{"formula": "Mo2S3Se", "sg": "P-1", "case": "W substituting for Mo (next to 4 S and 2 Se), 1 in 8", "xc": "GFN1-xTB (tight binding)", "remark": "doubtful: it relaxed to a cell whose proportions differ from the given one's by over 8%", "calculated largest gap near EF [eV]": 1.086, "calculated energy of the lowest unoccupied state relative to the highest occupied state [eV]": 1.086, "observed": "Mo2S3Se (alloy, P63/mmc): optical gap 1.79 eV (1 layer, photoluminescence)"}
{"formula": "TlAgTe", "sg": "Pnma, No. 62", "xc": "optB88-vdW", "calculated largest gap near EF [eV]": 0.713, "calculated energy of the lowest unoccupied state relative to the highest occupied state [eV]": 0.713}
{"formula": "Cd4SeS3", "sg": "P-43m", "case": "Li substituting for Cd, 1 in 16", "xc": "DFT-PBEsol", "calculated largest gap near EF [eV]": 1.035, "calculated energy of the lowest unoccupied state relative to the highest occupied state [eV]": 0.000}
{"formula": "Al2YInN4", "sg": "P3m1, No. 156", "xc": "B3LYP", "calculated largest gap near EF [eV]": 3.023, "calculated energy of the lowest unoccupied state relative to the highest occupied state [eV]": 3.023}
{"formula": "rock-salt lead selenide", "case": "neutral F interstitial defect, 32-atom simulation cell", "xc": "DFT-PBEsol", "calculated largest gap near EF [eV]": 0.354, "calculated energy of the lowest unoccupied state relative to the highest occupied state [eV]": 0.000, "observed": "undoped PbSe (Fm-3m): band gap 0.27 eV (powder, diffuse reflectance)"}
{"formula": "beta-InSe", "sg": "P63/mmc", "xc": "HSE06@PBE", "calculated largest gap near EF [eV]": 1.070, "calculated energy of the lowest unoccupied state relative to the highest occupied state [eV]": 1.070, "observed": "band gap 1.34 eV (12 K, photoluminescence)"}
{"formula": "AlB6N7", "sg": "R3", "case": "C substituting for N (site 2 of 3), 1 in 28", "xc": "DFT-r2SCAN", "calculated largest gap near EF [eV]": 2.222, "calculated energy of the lowest unoccupied state relative to the highest occupied state [eV]": 1.729}
{"formula": "Sb4SSe2Te3", "case": "nanosheet", "xc": "DFT-PBEsol", "calculated largest gap near EF [eV]": 0.645, "calculated energy of the lowest unoccupied state relative to the highest occupied state [eV]": 0.645}
{"formula": "ScGaAlInO6", "sg": "R3", "xc": "HSE03", "calculated largest gap near EF [eV]": 4.679, "calculated energy of the lowest unoccupied state relative to the highest occupied state [eV]": 4.679}
{"formula": "AlGaIn2O6", "sg": "P-6m2, No. 187", "case": "Cd replacing Al, 1 out of 4", "xc": "DFT-HSE06", "calculated largest gap near EF [eV]": 2.182, "calculated energy of the lowest unoccupied state relative to the highest occupied state [eV]": 0.404, "total magnetization of the cell [μ_B]": 1, "largest local magnetic moment (spin contribution) [μ_B]": 0.223}
{"formula": "AlIn3O6", "sg": "R3, No. 146", "xc": "HSE06@PBE", "calculated largest gap near EF [eV]": 3.109, "calculated energy of the lowest unoccupied state relative to the highest occupied state [eV]": 3.109}
{"formula": "Al2KRbF8", "sg": "Cmmm, No. 65", "case": "Ge replacing Al, 1 out of 4", "xc": "PBE0@PBE", "calculated largest gap near EF [eV]": 4.803, "calculated energy of the lowest unoccupied state relative to the highest occupied state [eV]": 2.316, "total magnetization of the cell [μ_B]": 1, "largest local magnetic moment (spin contribution) [μ_B]": 0.315}
{"formula": "TaSbO5", "sg": "Amm2", "xc": "DFT-PBEsol", "calculated largest gap near EF [eV]": 0.789, "calculated energy of the lowest unoccupied state relative to the highest occupied state [eV]": 0.789}
{"formula": "Zn2SeTe", "sg": "P3m1, No. 156", "case": "neutral Te monovacancy, 36-atom simulation cell", "xc": "DFT-PBEsol", "calculated largest gap near EF [eV]": 0.797, "calculated energy of the lowest unoccupied state relative to the highest occupied state [eV]": 0.797, "observed": "undoped ZnSe0.5Te0.5 (alloy, F-43m): band gap 2.3 eV"}
{"formula": "In4SbP3", "sg": "P-43m, No. 215", "xc": "PBE0", "calculated largest gap near EF [eV]": 1.289, "calculated energy of the lowest unoccupied state relative to the highest occupied state [eV]": 1.289}
{"formula": "tantalum pentoxide", "sg": "Cmmm, No. 65", "case": "N replacing O (site 3 of 3), 1 out of 20", "xc": "DFT-HSE06", "calculated largest gap near EF [eV]": 2.754, "calculated energy of the lowest unoccupied state relative to the highest occupied state [eV]": 2.754, "total magnetization of the cell [μ_B]": 1, "largest local magnetic moment (spin contribution) [μ_B]": 0.605, "observed": "undoped Ta2O5 (phase not stated): band gap 3.9 eV"}
{"formula": "zirconium titanate", "sg": "Pnc2, No. 30", "case": "neutral antisite Zr on the Ti sublattice, 24-atom simulation cell", "xc": "DFT-PBE", "calculated largest gap near EF [eV]": 3.292, "calculated energy of the lowest unoccupied state relative to the highest occupied state [eV]": 3.292, "observed": "undoped ZrTiO4 (alloy, Pbcn): band gap 3.65 eV (diffuse reflectance at room temperature)"}
{"formula": "LaRbS2", "sg": "R-3m, No. 166", "xc": "HSE06+D3(BJ)", "calculated largest gap near EF [eV]": 3.622, "calculated energy of the lowest unoccupied state relative to the highest occupied state [eV]": 3.622, "observed": "LaRbS2 (R-3m): band gap 3.84 eV (doped, band edge in photoluminescence excitation)"}
{"formula": "lithium nitride", "sg": "P6/mmm, No. 191", "case": "neutral H interstitial defect, 32-atom simulation cell, +1% equibiaxial strain parallel to (0001)", "xc": "DFT-PBE", "calculated largest gap near EF [eV]": 0.799, "calculated energy of the lowest unoccupied state relative to the highest occupied state [eV]": 0.000, "observed": "undoped Li3N (hexagonal alpha-Li3N, P6/mmm): band gap 2.18 eV (single crystal, optical measurement)"}
{"formula": "magnesium oxide", "sg": "F-43m, No. 216", "case": "neutral H interstitial defect, 32-atom simulation cell", "xc": "DFT-PBE", "calculated largest gap near EF [eV]": 3.278, "calculated energy of the lowest unoccupied state relative to the highest occupied state [eV]": 0.000, "observed": "undoped MgO (NaCl type, Fm-3m): band gap 8.0 eV"}
{"formula": "InSc6N7", "sg": "C2/m, No. 12", "xc": "DFT (LDA)", "calculated largest gap near EF [eV]": 0.405, "calculated energy of the lowest unoccupied state relative to the highest occupied state [eV]": 0.405}
{"formula": "AlGaSb2", "sg": "P-4m2, No. 115", "case": "In replacing Ga, 1 out of 8", "xc": "HSE06@PBE", "calculated largest gap near EF [eV]": 1.021, "calculated energy of the lowest unoccupied state relative to the highest occupied state [eV]": 1.021}
{"formula": "B6P5As", "sg": "Cm, No. 8", "xc": "DFT-PBEsol", "calculated largest gap near EF [eV]": 1.040, "calculated energy of the lowest unoccupied state relative to the highest occupied state [eV]": 1.040}
{"formula": "InScN2", "sg": "R-3m, No. 166", "xc": "PBE0", "calculated largest gap near EF [eV]": 3.788, "calculated energy of the lowest unoccupied state relative to the highest occupied state [eV]": 3.788}